DFT results

Calculations on the (100) PdNiSn2 surface [Pmn21, #31] (7.7 Å film) with PBEsol yield an average nearest-neighbor distance of 2.555 Å, a film thickness measured between the outermost atomic centers of 5.938 Å and a closest atom–atom distance of 2.491 Å.

With revTPSS, we obtain for cubic MgO2 a computed maximum gap around the Fermi energy of 4.258 eV and a computed energy gap between occupied and unoccupied states of 4.258 eV. When MgO2 (Pa-3) is measured, the optical gap is 4.41 eV (nanostructure, UV-Vis absorption).

Calculations on the (10-10) surface of FeSe [P63mc] (6.8 Å film) with PBE (remark: not the ground state) yield a vacuum work function of 4.62 eV. Experiment gives FeSe (P4/nmm) a work function of 5.05 eV (on the (001) face, by laser photoemission, on a cleaved crystal).

With LDA, we obtain for the (100) surface of Ga3AsSb2 [I-4m2] (6.3 Å film) a surface energy σ of 0.71 J m-2.

With r2SCAN, we obtain for the (11-20) NiAg surface [P-6m2, #187] (5.4 Å film) a surface energy σ of 1.22 J m-2.

Calculations on Na4MnNiCl8 [P2/m, #10] with PET-OMat-S (machine-learned potential) yield an isotropic aggregate VS of 2.180 km s⁻¹ and a Debye temperature derived from elastic moduli of 257.1 K.

With HSE06@PBE, we obtain for the (10-11) SrCd2As2 surface [P-3m1, #164] (3.4 Å film) a computed Eg of 1.38 eV.

Calculations on P substituting for Se in MoSSe [P-6m2] (under +2% of biaxial strain in the (0001) plane, 1 in 8) with rev-vdW-DF2 yield a lattice parameter a of 3.275 Å, a unit-cell parameter c of 12.41 Å, an average distance from the dopant site to its 3 nearest neighbors of 2.401 Å and a volume change per atom of -1.522 %.

Calculations on cotunnite-type SrH2 [Pnma] with SevenNet-l3i5 (machine-learned potential) yield a volume of 14.9 Å3/atom. In experiments on it, the volume is 14.93 Å³/atom (293 K, diffraction).

Calculations on Ti2TaMo3 [Cmmm, #65] with PBEsol yield a lowest zone-centre optic mode frequency (negative when imaginary) of 52.37 cm^-1.

Calculations on the (001) FeB-type TiSi surface [Pnma, #62] (10.0 Å film) with PBE+D2 yield a mean density of states in a window of roughly ±0.2 eV centred on EF of 0.868 states/eV per atom.

With PBEsol, we obtain for a sheet of PdPtTa4S4Se8 (remark: doubtful) a vacuum work function of 5.36 eV.

Calculations on WVSe2Te2 [P-6m2, #187] with PBE yield a mean density of states in a window of roughly ±0.4 eV centred on EF of 0.262 states/eV per atom, a spin polarisation near the Fermi level of -30.26 % and a maximum atom-resolved spin moment of 1.369 Bohr magnetons.

With PBE, we obtain for SrInAl2Sb [P3m1] a mean density of states in a window of roughly ±0.4 eV centred on EF of 0.311 states/eV per atom.

Calculations on BaSrHfZrO6 [P2/m, #10] with r2SCAN (remark: doubtful) yield a direction-averaged hole mass mh (harmonic mean) of 1.280 m_0.

Calculations on BN [P-6m2, #187] with rev-vdW-DF2 yield an effective mass of electrons of 0.85 m_0.